First-principles data

Within HSE06, HfZr3Ni2Ge2Si2 (space group Cm) (at 10 GPa) is found to have a calculated band gap of 0.00 eV. Ti2TaCu6 (space group P6/mmm) (at 4.5 GPa) was studied in revTPSS, where its density of states within about 0.2 eV of the Fermi level equals 0.483 states/eV per atom. Within PBEsol, La2Co2PbGe3Si2 (space group Iba2) is found to have a volume of 18.7 Å³/atom. Within HSE06, Au2FeGeSe4 (space group Pmn2_1) (remark: not the ground state) is found to have a net magnetic moment of 0.50 μB/atom. Within r2SCAN, KSeO4 (space group P-1) is found to have a bulk modulus of 19 GPa. FeNbGe2 (space group Pmmn) (UUDD spin arrangement) was studied in r2SCAN, where its net magnetic moment equals 0.00 μB/atom. gold(III) chloride (space group P2_1/c) was studied in rev-vdW-DF2, where its hole mass (harmonic mean over directions) equals 1.830 m_e. WNb2S4Se2 (space group P3m1) (+1.5% isotropic strain within the (0001) plane) was studied in mBEEF, where its density of states within about 0.2 eV of the Fermi level equals 0.689 states/eV per atom. Within PBEsol, Rb2CrCl2Br2 (space group I4/mmm) (AFM stacking of FM (001) layers) is found to have a density of states within about 0.4 eV of the Fermi level of 0.140 states/eV per atom, a largest spin moment on one atom of 3.637 μB and an energy relative to the ferromagnetic start of -29.50 meV per Cr atom. Rb2Si3Te5 (space group C2/m) was studied in r2SCAN+SOC (remark: doubtful: it includes the strain energy of another functional's geometry), where its formation energy equals -0.33 eV/atom. In experiments on CaMgV2O7 (P21/c), the volume is 12.36 Å³/atom (diffraction). Within r2SCAN+D3(BJ)-ATM, CaMgV2O7 (space group C2) is found to have a volume of 13.1 Å³/atom. SrAg4 (space group I4/mmm) (+0.8% isotropic strain within the (100) plane) was studied in r2SCAN, where its density of states within about 0.2 eV of the Fermi level equals 0.352 states/eV per atom, its energy relative to the unstrained cell equals 0.256 meV/atom and its mean in-plane stress, positive in tension equals 0.242 GPa. A15 Nb3In was studied in HSE06, where its density of states within about 0.2 eV of the Fermi level equals 1.014 states/eV per atom. Within rev-vdW-DF2, germanium monoxide (space group Cmce) is found to have a volume of 15.1 Å³/atom. Within HSE06, HfFe4Al8 (space group I4/mmm) (at 10 GPa) is found to have a calculated band gap of 0.00 eV. Cs2FeF5 (space group P4/mmm) was studied in r2SCAN, where its largest spin moment on one atom equals 4.122 μB.